DFT results

YMn2O4 (yttrium manganese oxide) (R3m, #160) by DFT (r2SCAN) -> volume per atom 12.7 Å^3/atom
Fe2PdSb6 (iron palladium antimonide) (Pnnm, #58) by r2SCAN+rVV10 -> shear modulus 64 GPa, Young's modulus of elasticity 156 GPa
Al2TaO5 (aluminum tantalum oxide) (R-3m, #166) by DFT (r2SCAN) -> formation enthalpy -2.82 eV/atom
TiWMn2 intermetallic (Fm-3m, #225), (110) slab, NM calculation by DFT (r2SCAN) -> surface energy 3.36 J/m2
ScCrF6 (scandium chromium fluoride) (Fm-3m, #225) by r2SCAN+U -> calculated density 2.92 g/cm^3, energy relative to the most stable decomposition products 7 meV atom⁻¹
Br1 F1 (P2_12_12_1, #19) by r2SCAN+rVV10 -> compression modulus 13 GPa
C2 Hf2 N1 Ta1 (R-3m, #166) by DFT (r2SCAN) -> calculated density 13.61 g/cm^3, energy relative to the most stable decomposition products 67 meV atom⁻¹, cohesive energy 8.03 eV/atom, electronic density of states at the Fermi level N(EF) 0.33 per eV per atom
Sc2CrN3 (scandium chromium nitride) (P-3m1, #164), compare: elements by DFT (LDA) -> volume in the local-density approximation 9.77 Å^3/atom, E_form calculated within the LDA -1.789 eV/atom, LDA max. site moment 1.78 Bohr magnetons
TaSiN3 (Pmn21) by DFT (r2SCAN) -> formation enthalpy -1.20 eV/atom
HgBeO2 (mercury beryllium oxide) (P4_2/mmc, #131) by r2SCAN+rVV10 -> formation enthalpy -1.46 eV/atom
Zn3Be2O5 (zinc beryllium oxide) (P2_1/c, #14) by DFT (r2SCAN) -> formation enthalpy -2.11 eV/atom
Ge1 Se4 Te1 (C2/m, #12) by r2SCAN+rVV10 -> calculated density 5.17 g/cm^3, energy relative to the most stable decomposition products 32 meV atom⁻¹, cohesive energy 3.02 eV/atom
BaMg2Te3 (Immm) by DFT (r2SCAN) -> total magnetic moment per atom 0.00 μB/atom
La2TiO5 (Cmc21) by DFT (r2SCAN) -> volume per atom 15.6 Å^3/atom [expt.: La2TiO5 (Pnma): volume = 15.32 Å³/atom (diffraction)]
Li3Ba2EuBi3 intermetallic (P6_3/mcm, #193) by r2SCAN+rVV10 -> shear modulus 25.4 GPa, Young's modulus of elasticity 60 GPa
CoNiAl3 (P-4c2) by DFT (r2SCAN) -> formation enthalpy -0.33 eV/atom
Au2 Ga2 O4 Si1 (P-3m1, #164) by DFT (r2SCAN) -> calculated density 9.01 g/cm^3, energy relative to the most stable decomposition products 329 meV atom⁻¹, cohesive energy 4.66 eV/atom, electronic density of states at the Fermi level N(EF) 0.10 per eV per atom
O5 Si1 Sn2 Zn1 (P2_1, #4) by r2SCAN+rVV10 -> volume per atom 15.0 Å^3/atom
As2 Ca5 F10 Mn2 Sr1 (R-3m, #166) by r2SCAN+U -> compression modulus 69 GPa
Ta2IrSi (tantalum iridium silicide) (P4_2/n, #86) by DFT (r2SCAN) -> formation enthalpy -0.67 eV/atom
PdGaS3 (P42/m) by r2SCAN+rVV10 -> total magnetic moment per atom 0.00 μB/atom
Ba2 Sb2 Te5 (P2_12_12_1, #19) by HSEsol -> formation enthalpy -0.96 eV/atom
MgNpTiO6 (magnesium neptunium titanium oxide) (P-1, #2) by DFT (r2SCAN) -> total magnetic moment per atom 0.00 μB/atom
BaWF8 (barium tungsten fluoride) (Cmcm, #63) by DFT (r2SCAN) -> formation enthalpy -3.30 eV/atom